Q: What does PBEsol give for LaFeCN (space group P4/nmm, tetragonal)?
A: The density of states within about 0.2 eV of the Fermi level is 0.400 states/eV per atom.

In experiments on Mn3WO6 (Ni3TeO6-type, R3), the ordered moment is 4.2 μB (for Mn, 5 K, neutron powder diffraction).
Q: What does r²SCAN give for Mn3WO6 (space group R-3, rhombohedral) (remark: not the ground state)?
A: The hole mass (harmonic mean over directions) is 2.402 m_e and the largest spin moment on one atom is 4.492 μB.

Q: What does r²SCAN give for Hf5N4 (space group I4/m, tetragonal)?
A: The lattice constant a is 7.093 Å, the lattice constant c is 4.559 Å, the density is 13.73 g/cm³ and the mean distance to the nearest neighbour is 2.197 Å.

Task: estimate the RPA@r2SCAN result for TaSiGe (space group P3112, trigonal).
Answer: formation energy -0.3 eV per atom

Task: estimate the HSE06 result for an ultrathin sheet of ordered SnSe0.5Te0.5 (+1.2% in-plane biaxial strain).
Answer: ionization energy 4.4 eV

Task: estimate the BEEF-vdW result for IrAg2CuAl4 (space group P3m1, trigonal) (ε_biax = +1.5% in the (0001) plane, all other strains zero).
Answer: computed band gap 0.0 eV

Task: estimate the Stillinger-Weber (force field) result for ordered Hg0.2Cd0.8S (space group I-4, tetragonal).
Answer: bulk modulus 62 GPa

Task: estimate the PBEsol+DMFT result for IrMo7 (space group Fm-3m).
Answer: largest lasting moment of a d shell in the paramagnet 0.122 μB, largest instantaneous moment of a d shell 1.776 μB and mass enhancement of the quasiparticles 1.114

Task: estimate the HSE06 result for ordered Sn0.5Si2.5C (space group Pmm2, orthorhombic) (shear strain of +5.4% between the [010] and [100] directions).
Answer: density of states within about 0.2 eV of the Fermi level 0.211 states/eV per atom

Q: What does rVV10 give for C4Se6 (space group P21/c, monoclinic)?
A: The formation energy is 0.6 eV per atom.

Task: estimate the r²SCAN result for SrHfTeO6 (space group P312, trigonal) (remark: doubtful).
Answer: hole mass (harmonic mean over directions) 5.136 m_e

Task: estimate the PBEsol result for Ti4N5 (space group I4/m, tetragonal).
Answer: formation energy -1.7 eV per atom

Q: What does AM05+U+SOC give for Eu2HgSeTe2 (space group I4/mmm, tetragonal)?
A: The density of states within about 0.2 eV of the Fermi level is 0.533 states/eV per atom, the largest spin moment on one atom is 6.679 μB and the largest orbital moment on one atom, in size is 0.041 μB.

Task: estimate the PET-OMat-S (machine-learned potential) result for LaCe2In2 (space group Imm2, orthorhombic) (+0.8% strain applied along the [100] axis).
Answer: volume 31 Å³ per atom

Q: What does r2SCAN0 give for Sr2CaCl6 (space group Immm, orthorhombic)?
A: The computed smallest direct gap is 7.626 eV.

Q: What does PET-OMat-S (machine-learned potential) give for ReNiSn (space group P-42m, tetragonal)?
A: The volume is 17 Å³ per atom.